Computed values

rock-salt InN, +0.5% uniaxial strain along [111] by PBEsol (remark: without LO-TO splitting) -> highest optical phonon frequency at Γ 270 1/cm; vs lab value: InN (F-43m): highest zone-centre phonon = 457 cm⁻¹ (film, Raman scattering)
GeInSb$_2$ (No. 166) by PBEsol -> E$_f$ 0.06 eV per atom
MgAs2 (I4122) by HSE06 -> calculated bandgap 1.50 eV
AlGa$_3$N$_2$Sb$_2$ (No. 35) by PET-OMAD-S (machine-learned potential) -> lowest zone-centre optic mode frequency (negative when imaginary) -225.9 1/cm
BaMgSiSn$_2$ (No. 119), on the lattice of BaMgGaSn2 by r²SCAN -> average DOS within approximately ±0.2 eV of the Fermi level 0.263 states/eV per atom
Al3PAs2 (Imm2), -3% biaxial strain in the (001) plane by r²SCAN -> strain energy per atom 16.74 meV/atom, ⟨σ$_∥$⟩ (tension positive) -4.189 GPa
TaZr$_3$ (No. 25) by HSE06 (remark: doubtful: it includes the strain energy of another functional's geometry) -> E$_f$ 0.17 eV per atom
Hg$_5$Se$_8$Sn$_3$ (No. 166) by r²SCAN -> E$_f$ -0.26 eV per atom
LaRuCoAs2 (I-4m2) by PBEsol+DMFT -> maximum long-time d-shell magnetic moment in the paramagnetic phase 0.151 μ_B, max. instantaneous d moment 1.474 μ_B, mass enhancement m*/m 1.172
AlIn3N2PAs (P1), -3% uniaxial strain along [001], other dimensions held by PBEsol (remark: without LO-TO splitting) -> highest optical phonon frequency at Γ 683 1/cm
Ba$_2$Lu$_4$O$_9$Sr (No. 146) by r2SCAN+D3(BJ) -> low-frequency dielectric constant 21.0
InGaAlVAs4 (Pm) by optB86b-vdW -> volume 24.5 A^3/atom
Cl$_6$NaSr$_2$Tl (No. 146) by PET-OMAD-S (machine-learned potential) -> lowest zone-centre optic mode frequency (negative when imaginary) 42.97 1/cm
FeLiO$_2$ (No. 12) by r²SCAN -> magnetic moment 1.25 μB per atom
SbSnTe$_3$ (No. 11), on the lattice of GeSbTe3 by HSE12+SOC (remark: doubtful) -> average DOS within approximately ±0.2 eV of the Fermi level 0.340 states/eV per atom
MoPt2-type Pt$_2$W, -1.5% uniaxial strain along [100] by EAM (force field) -> lowest zone-centre optic mode frequency (negative when imaginary) 63.91 1/cm